Computed values

Formula, Space group, System, Method, Remark, Ionization potential [eV], measured
Sb2 Se1 Te2, R3m, "freestanding sheet, 2-layer stack", HSE06@PBE, doubtful, 4.50, -
AlN, Fm-3m, "(110) surface, 10.0 Å film", r²SCAN, -, 4.72, "AlN (P63mc): ionisation energy 9.5 eV (air-exposed epitaxial film, unchanged after sputter and anneal, synchrotron ARUPS)"
Mo2 Se3 Te1, -, freestanding sheet, LAK, -, 5.28, -
Mg2 O3 Zn1, P-3m1, "(10-10) face, 5.2-Å-thick slab", HSE06@PBE, -, 6.92, -
Janus SnSSe, P3m1, "freestanding sheet, 1L nanosheet", LDA, doubtful, 6.54, -
S1 Sn1, Pnma, "(010) face, 4.0-Å-thick slab", GGA-PBE, -, 5.13, "S1 Sn1 (Pnma): ionisation energy 4.71 eV (single crystal, 300 K, XPS)"
Al1 As1 In1 P1, P3m1, "(11-20) face, 4.1-Å-thick slab", GGA-PBEsol, -, 5.70, -
Ca1 O2 Te1 Ti1, P3m1, "(11-20) face, 7.3-Å-thick slab", GGA-PBEsol, -, 4.19, -
alpha-PbO, P4/nmm, "freestanding sheet, 2-layer stack", RPBE, -, 3.95, -
S1 Se1 Sr2, P4/mmm, "(110) face, 15.5-Å-thick slab", PBE+D3(BJ), -, 4.55, -
Sb2 Te3, R-3m, "freestanding sheet, 1L nanosheet", PBE+D3(BJ), -, 4.89, -
ZrTiO4, P2/c, "(001) surface, 10.2 Å film", PBE+U, -, 5.88, -
Bi2 Te3, R-3m, "freestanding sheet, 3-layer stack", HSE03, -, 5.09, Bi2 Te3 (R-3m): ionisation energy 5.3 eV (photoemission threshold)
Au1 Bi1 O3, Ama2, "(010) face, 13.2-Å-thick slab", LDA, -, 5.68, -
NaAgO2, C2/m, "(100) surface, 11.2 Å film", GGA-PBEsol, -, 5.53, -
Ga1 Mg1 O4 Sc1, R3m, "(11-20) face, 8.3-Å-thick slab", GGA-PBE, -, 5.76, -
Ga2 O3, -, "(0001)-cut slab, around 9 angstroms thick, outermost gallium swapped out for yttrium", GGA-PBEsol, -, 2.53, -
Ge5 S1 Te4, Cm, "(010) face, 4.1-Å-thick slab", HSE, -, 4.76, -
As1 In4 P2 Sb1, Cm, "(010) face, 10.7-Å-thick slab", GGA-PBE, -, 4.78, -
TiVO4, Cmmm, "(100) surface, 6.4 Å film", r²SCAN, -, 6.16, -
Cd1 Se1 Te1 Zn1, P3m1, "(11-20) face, 8.7-Å-thick slab", HSE03, -, 5.88, -
Br1 I1 K2, P4/mmm, "(110) face, 5.9-Å-thick slab", PBE+rVV10L, -, 5.29, -
zinc-blende ZnS, F-43m, "(110) surface, 7.7 Å film", HSE06@PBE, -, 6.93, "ionisation energy 7.5 eV ((110) face, photoemission)"
TiO2-II, Pbcn, "(001) face, 7.3-Å-thick slab", LDA, -, 6.91, "TiO2 (P42/mnm): ionisation energy 7.36 eV (single crystal, (001) face, photoelectron spectroscopy)"
Sb4 Se3 Te3, P-1, "freestanding sheet, 1L nanosheet", PBE+D3(BJ), -, 4.95, -
Mg1 O1, F-43m, "(110) face, 9.6-Å-thick slab", LDA, -, 5.85, Mg1 O1 (Fm-3m): ionisation energy 9.1 eV (UPS)
Al3NPAs, P3m1, "(11-20) surface, 5.5 Å film", LDA, -, 5.42, -
Hf1 S4 Sn1, C2/m, "freestanding sheet, 2-layer stack", GGA-PBE, -, 6.54, -
ZrO2, P42/nmc, "(100) surface, 9.0 Å film", GGA-PBE, -, 5.24, -
WSeTe, P63mc, "sheet, 3 layers", r²SCAN+rVV10, doubtful, 5.54, -
Br3 I5 Mg4, Cm, "freestanding sheet, 2-layer stack", PBE+D3(BJ), -, 6.38, -
wurtzite GaP, -, "(10-10) face, 13.3-Å-thick slab", GGA-PBEsol, -, 5.20, GaP (F-43m): ionisation energy 6 eV (approximate)